Computed values

LaPaSe₄ (space group R-3m, No. 166) was studied in r²SCANh, where its net moment equals 0.00 μB per atom.
The (130) surface of MgGaF5 (space group C2221) was studied in DFT-r2SCAN, where its ionization potential equals 9.71 eV.
Within r²SCAN+rVV10, Rb₂GeS₃ (space group C2/m, No. 12) is found to have a volume of 30.0 Å³ per atom. When Rb2GeS3 (C2/m) is measured, the volume is 30.40 Å³/atom (296 K, diffraction).
Within DFT-r2SCAN, the (01-15) surface of Co3Al4 (space group R-3m) is found to have a surface energy of 2.07 J/m².
Within DFT-r2SCAN, W₃Al₂Si₄ (space group C2, No. 5) is found to have an energy of formation of -0.27 eV per atom.
Within DFT-r2SCAN, the (201) surface of NdPd₂Sn₂ (space group P4/nmm, No. 129) is found to have a surface energy of 1.08 J/m².
Hf₅Sn₃B (space group P6₃/mcm, No. 193) was studied in DFT-r2SCAN, where its net moment equals 0.00 μB per atom.
Within DFT-r2SCAN, the (01-14) surface of Zr₆Tc₅Au (space group P-3m1, No. 164) is found to have a surface energy of 2.26 J/m².
Within DFT-r2SCAN, the (01-15) surface of Li3MgZn (space group R3m) is found to have a surface energy of 0.67 J/m².
Within phonons alone in PBEsol, with the spins held in order, at 300 K, FeCo₃Al₂ (space group P4/mmm, No. 123) is found to have a phonon-limited resistivity at 300 K of 5.76 μΩ cm.
Cu₂Al₂TeSe₃ (space group C2, No. 5) was studied in an optimally tuned hybrid with spin-orbit coupling, where its calculated band gap equals 2.27 eV.
Within DFT-r2SCAN, Cu₂CdO₄ (space group I4₁/a, No. 88) is found to have a bulk modulus of 149 GPa.
SrIrIn₂ (space group Cmcm, No. 63) was studied in DFT-r2SCAN, where its density equals 8.72 g/cm³, its energy above competing phases equals -25 meV/atom, its cohesive energy equals 3.95 eV/atom and its states at Fermi level equals 0.48 per eV per atom.
Zr₄Ga₅ (space group I4/mmm, No. 139) was studied in linear response in r²SCAN, where its electron-phonon coupling λ equals 0.44.
Within Meep, on r²SCAN+U with the gap of VASP's G0W0 from r²SCAN, Ni₃(AsO₄)₂ (nickel arsenate) (space group Cmce, No. 64) (gap: G0W0, wavelength: 248, period: 100, width: 30, height: 150) is found to have a wire-grid extinction ratio at 248 nm of 8.0 dB and a wire-grid transmittance at 248 nm of 75 %.
Zn₄OS₃ (space group P-43m, No. 215) was studied in a thermal average over PBEsol's bands (fitted to HSE06's), where its electrons' conductivity mass on HSE06's bands equals 0.231 mₑ.